Simulation summary

When Pt₄S (P4̄2₁c, tetragonal) (under 10 GPa) is calculated with PBEsol, the volume is 14.3 Å³/atom.

We ran PBEsol on ordered Zr₅Cu₂In₀.₅Ga₀.₅ (Cmmm, orthorhombic) (under 10 GPa) and found that its volume is 17.3 Å³/atom.

We ran PBEsol on MnFe₄Pd₄Ni (P4mm, tetragonal) and found that its volume is 12.9 Å³/atom.

We ran BEEF-vdW on Ti4Ni3 (P6/mmm) and found that its volume is 13.9 Å³/atom.

When Ti₂TaCu₆ (P6/mmm, hexagonal) (under 1.5 GPa) is calculated with PET-OMAD-S (machine-learned potential), the volume is 12.9 Å³/atom.

We ran HSE06+D3 on zinc indium selenide (ZnIn₂Se₄) (R3m, rhombohedral) (+3% (0001) biaxial strain) and found that its volume is 27.1 Å³/atom. When unstrained ZnIn2Se4 (I-4) is measured, the volume is 26.60 Å³/atom (diffraction).

We ran HSE06 on Fe5Co2Pd (R3m) and found that its volume is 12.7 Å³/atom.

We ran HSE06 on YPdAu₄ (Cmcm, orthorhombic) and found that its volume is 18.6 Å³/atom.

We ran HSE06 on Ba₂Sc₂O₅ (Pbam, orthorhombic) (under 8 GPa) and found that its volume is 14.6 Å³/atom.

We ran r2SCAN on Hg3STe2 (P1) and found that its volume is 30.9 Å³/atom.

When PbHfSiO₅ (C2/c, monoclinic) (-0.75% (100) biaxial strain) is calculated with r2SCAN, the volume is 13.4 Å³/atom.

When CaLaAl4 (F-43m) is calculated with HSE06, the volume is 22.1 Å³/atom.

When Ag₃LaAs₂ (P3̄m1, trigonal) is calculated with r2SCAN+D3(BJ), the volume is 20.6 Å³/atom.

We ran HSE06 on Ga13C2 (R-3m) and found that its volume is 19.7 Å³/atom.

We ran SevenNet-l3i5 (machine-learned potential) on ruthenium monosilicide (RuSi) (P2₁/c, monoclinic) and found that its volume is 13.3 Å³/atom.

When KInBiH (P3m1, trigonal) is calculated with r2SCAN, the volume is 29.3 Å³/atom.

When TiTaRe₃ (Fmm2, orthorhombic) (-1.2% (001) biaxial strain) is calculated with PET-MAD-S 1.6 (machine-learned potential), the volume is 15.3 Å³/atom.

When Ni2Ge (P-62m) (+1% biaxial strain in the (0001) plane) is calculated with r2SCAN, the volume is 11.7 Å³/atom.

We ran GAM on Ti₃Ir (P4/mmm, tetragonal) and found that its volume is 15.6 Å³/atom. In the lab, Ti3Ir (Pm-3n) shows a volume of 15.64 Å³/atom (diffraction).

When D019 MoCo₃ (ε_[11̄00] = -2%, uniaxial) is calculated with EAM (force field), the volume is 12.6 Å³/atom. When unstrained MoCo3 (P63/mmc) is measured, the volume is 11.69 Å³/atom (diffraction).

We ran MACE-MPA-0 (machine-learned potential) on Mg₂IrZnO₆ (R3, rhombohedral) and found that its volume is 11.0 Å³/atom.

When Ni₈N (Fm3̄m, cubic) (ε_[001] = +0.5%, uniaxial) is calculated with MACE-MPA-0 (machine-learned potential), the volume is 10.4 Å³/atom.

We ran r2SCAN on Sr₂Cu₃O₅ (Cmmm, orthorhombic) and found that its volume is 13.1 Å³/atom.

We ran PBEsol on Li₁₀Zn₄O₉ (P4₂/nmc, tetragonal) (+1% (001) biaxial strain) and found that its volume is 9.5 Å³/atom.